Computed values

Cu2 Mg1 Sc1 [Fm-3m], wavelength: 250, thickness: 10; PBEsol, from the optical spectrum; plasma energy of the free electrons 5.67 eV
Al1 Cd1 Cl4 [P-1]; HSE06+D3; calculated band gap 3.83 eV
Ge5 Ni4 Zn3 [P-43m]; GGA-PBEsol; formation energy -0.22 eV/atom
Ag3Tl7 [P63mc]; GGA-PBEsol; mean linear thermal expansion at 300 K in the full quasi-harmonic approximation by PBEsol 47.7 10⁻⁶/K; share of the other modes' expansion at 300 K that stiffening modes cancel, by PBEsol 0.0 %; adiabatic warming under pressure at 300 K by PBEsol 16.8 K/GPa
MoAlSi [P4/nmm]; r²SCAN; magnetic moment 0.16 μB/atom
Na2 O4 U1 [Cmmm]; HSE06; calculated band gap 4.02 eV
Ag3 Cd1 La3 Mg2 [Amm2]; linear response in r²SCAN; electron-phonon coupling λ 0.70
alpha-ZrNI; DD-r²SCANH with spin-orbit coupling; excess of the least direct gap over the band gap by DD-r2SCANH 0.00 eV
Cs2 S5 Sn2 [C2/c]; HSE06; calculated least direct gap 2.98 eV
C2 Hf1 Zr1 [P4/mmm]; GGA-PBEsol; ratio of the highest to the lowest resistivity by direction 1.02; phonon-limited resistivity at 300 K along the best direction 15.37 μΩ cm; resistivity at 300 K of a square wire 8 nm wide 42.3 μΩ cm
Ag1 Cs1 Te1 [P6_3/mmc]; a fit to the RPA's screening (on r²SCAN's bands); inverse range of the screening 1.12 Å⁻¹
half-Heusler NbRuSb [F-43m], temperature: 300; Boltzmann equation in r²SCAN; mean lattice thermal conductivity in r2SCAN at 300 K 23.4 W/(m K)
Cu2 Lu2 S1 Se3 [P2_1/m]; r²SCAN+D4; formation energy -1.40 eV/atom
Al2 Ge2 La1 [P-3m1]; phonons alone in PBEsol, at 300 K; mean free path of electrons at 300 K 8.3 nm
Au3 N1 [Pm-3m]; r²SCAN; formation energy 0.83 eV/atom
Ca3 Sn4 Te7 [R-3m], spin polarisation off; r²SCAN+rVV10; density 5.47 g/cm³; cohesive energy 3.66 eV/atom
AlTi4N3 MAX phase; r²SCAN; share of sunlight that a flat surface absorbs 39 %; plasmonic quality −ε1/ε2 at 800 nm 0.00; reflectance at 800 nm 60 %; transmittance of daylight through a film 10 nm thick 22 %; contrast of the reflectance between polarisations at 800 nm 4 points; ratio of the second-greatest to the greatest of the three principal plasma energies 0.96
I2 N1 O2 Rb3 [P1]; r²SCAN+rVV10; formation energy -1.35 eV/atom
Be1 F4 Na2 [P2_1/c]; r²SCAN; magnetic moment 0.00 μB/atom
Al2 Be2 Co3 Cu2 [I4/mmm]; GGA-PBEsol; lowest plasma frequency of any direction 4.24 eV; highest plasma frequency of any direction 5.05 eV; root-mean-square Fermi velocity 6.94 10⁵ m/s; resistivity times mean free path 15.3 10⁻¹⁶ Ω m²; resistivity times mean free path, along the best axis 13.5 10⁻¹⁶ Ω m²; resistivity times mean free path, along the worst axis 20.9 10⁻¹⁶ Ω m²
CsInSe2 [I4/mcm]; r²SCAN+rVV10; change of the mean refractive index with pressure 38.79 10⁻³ per GPa; largest stress-optic coefficient 46.9 per TPa; largest acousto-optic figure of merit for longitudinal sound 76.54 10⁻¹⁵ s³/kg; largest Brillouin figure n⁷p²/ρv 854 10⁻⁹ m² s/kg
O3 Tl1 V1 [Cm]; r²SCAN+rVV10; magnetic moment 0.00 μB/atom
P7 Ru12 Sc2 [P-6]; r²SCAN; density 8.68 g/cm³; energy above competing phases -28 meV/atom; cohesive energy 5.90 eV/atom; states at Fermi level 0.47 per eV per atom
Al1 S4 Si1 [C2/m]; r²SCAN; magnetic moment 0.00 μB/atom
Cd1 H6 Os1 Sr1 [F-43m]; r²SCAN; formation energy -0.33 eV/atom
La2O3 [Cmc21]; r²SCAN; density 6.35 g/cm³; cohesive energy 6.86 eV/atom [experiment: La2O3 (P-3m1): density = 6.51 g/cm³ (approximate), cohesive energy = 6.98 eV per atom (atomization enthalpy at 298 K, from measured heats, thermochemical cycle)]
Ce1 Li4 Sn2 [R-3m]; r²SCAN+rVV10; magnetic moment 0.00 μB/atom
cubic double perovskite Ba2MgWO6; r²SCAN; density 7.20 g/cm³; energy above competing phases -54 meV/atom; cohesive energy 6.09 eV/atom
sulvanite Cu3NbSe4; derived from HSE06 and from r²SCAN's bands fitted to HSE06's (with spin-orbit coupling); calculated band gap with spin-orbit coupling 2.23 eV [experiment: band gap = 2.14 eV (powder, optical absorption)]
As1 In3 Se3 [R3m]; r²SCAN+rVV10; formation energy -0.58 eV/atom
Sb4 Te3 [R-3m]; r²SCAN+rVV10; formation energy -0.09 eV/atom
Fe3 In1 N1 [Pm-3m]; r²SCAN; volume 12.1 Å³/atom